Calculated properties

* RhNiIn2 (P4/mmm): r2SCAN lattice constant a 4.539 Å, lattice constant c 3.092 Å, density 10.20 g/cm³, mean distance to the nearest neighbour 2.746 Å, mean distance from In to its 8 nearest neighbours 2.746 Å
* Pt5Cd (P4/mmm): HSE06 volume 15.7 Å³ per atom
* HfV2C2 (Immm): r2SCAN volume 12.0 Å³ per atom
* CaY2InN (P4/mmm): PBEsol volume 21.9 Å³ per atom
* CdZn3Se3Te (R3m), at the lattice parameters of MgZn3Se3Te: mBEEF theoretical smallest direct gap 1.217 eV
* GaB3As3Sb (Cm): PBEsol formation energy 0.21 eV per atom
* Al2NP (R3m), biaxial ε_∥ = -1.5%, (0001) plane: PET-OMat-S (machine-learned potential) volume 14.9 Å³ per atom
* KNa3Te2 (P-4m2): DSH theoretical band gap 3.60 eV
* Ga2SeS (P3m1), +0.5% strain applied along the [1-100] axis: r2SCAN+D4 theoretical smallest direct gap 1.750 eV
* NaLi2Sb (Fm-3m): HSE06 formation energy -0.67 eV per atom
* Ga3AlP2N2 (Pm): MACE-MPA-0 (machine-learned potential) volume 15.7 Å³ per atom
* PbBrI (R-3m), at 1 GPa: rVV10 volume 37.2 Å³ per atom
* K2BaSrI6 (R3), -1.5% biaxial (0001) strain at constant perpendicular cell length: TASK theoretical band gap 6.44 eV
* SrAg5 (P6/mmm): PBEsol density of states within about 0.2 eV of the Fermi level 0.411 states/eV per atom
* VFeO3 (R3): PBEsol magnetic moment 0.21 μB per atom; vs expt.: VFeO3 (phase not stated): saturation moment per atom 0.03 μB (4.2 K, at 11 kG, weak net moment, vibrating coil magnetometer)
* Ta5Fe (Cmmm): HISS theoretical band gap 0.00 eV
* Mg3ZnS4 (Cmmm): HSEsol theoretical band gap 2.18 eV
* Mo3Ru2Cu3 (P-4m2): BEEF-vdW volume 14.2 Å³ per atom
* SrLuAuS3 (Cmcm): PET-OMAD-S (machine-learned potential) volume 21.5 Å³ per atom
* chalcopyrite AgAlS2, biaxial ε_∥ = +1.2%, (001) plane: HSE06 theoretical smallest direct gap 3.174 eV, energy relative to the unstrained cell 0.742 meV/atom, mean in-plane stress, positive in tension 0.770 GPa; vs expt.: unstrained AgAlS2 (I-42d): band gap 3.13 eV (single crystal, room-temperature gap)
* RhCuTe4 (P2/m), -1.6% uniaxial strain along [100]: r2SCAN lowest optical phonon at the zone centre (negative if imaginary) 61.97 cm⁻¹
* IrCoSi2 (P21): PBEsol volume 12.0 Å³ per atom
* LiVCoAl (F-43m), biaxial ε_∥ = -2.4%, (001) plane: r2SCAN volume 11.4 Å³ per atom
* Na2LiInI4 (I4/mmm): WC volume 33.4 Å³ per atom